* LaB5P [P4mm, tetragonal], (110) slab, 5.9 Å thin film: revPBE (remark: doubtful: it includes the strain energy of another functional's geometry) surface energy per unit area 1.96 J m-2
* InAlO3 [R3m, rhombohedral]: PBE+D3 (remark: doubtful) harmonic mean of the directional hole effective masses 1.513 mₑ
* wolframite-type ScTaO4 [P2/c]: PBEsol V/N 11.6 A^3/atom
* PtPdGeSi [P21/m], (001) surface, 12.2 Å film: PBEsol mean nearest-neighbour distance 2.429 Å, slab thickness between the outermost nuclei 11.21 Å, shortest interatomic distance 2.380 Å
* zinc metastannate [C2/m, monoclinic], (001) slab, 12.0 Å thin film: PBE calculated minimum direct band gap 1.523 eV; vs expt.: bulk ZnSnO3 (R-3): optical gap 3.7 eV (at an unstated temperature, by optical absorption)
* Si3GeSn2 [P3m1], (11-20) surface, 4.2 Å film, hydrogen-capped: LDA (remark: doubtful: it includes the strain energy of another functional's geometry) surface formation energy with respect to the bulk and H2 molecules 0.044 J m-2
* Pb3S2Se [I4/mmm], (110) surface, 6.1 Å film: PET-OMAD-S (machine-learned potential) surface energy per unit area 0.17 J m-2
* orthorhombic germanium monosulfide [Pnma, orthorhombic], two-dimensional crystal, number of layers: 2: HSE06@PBE calculated E_gap 2.27 eV; vs expt.: GeS (Pnma): band gap 1.6 eV (nanostructure, 60 layers, absorption edge)